Calculated properties

The (100) face of Ba1 Mg2 O3 (space group No. 71) (3.5 Å film) was studied in DFT-LDA, where its electron affinity equals 2.2 eV.
Within HISS, the (010) face of Al2 Ga1 In1 N4 (space group No. 12) (6.0 Å film) is found to have an electron affinity of 4.3 eV.
Within PBEsol+D3(BJ), the (112̄0) face of Br3 Cs1 Sr1 (space group No. 161) (4.2 Å film) is found to have an electron affinity of 1.6 eV.
Within r2SCAN+D3(BJ), a nanosheet of 2H-WS₂ (space group No. 194) (1 layer) is found to have an electron affinity of 3.9 eV. As measured, WS2 (R3m) has an electron affinity of 3.62 eV (film, 1 layer, inverse photoemission with UPS).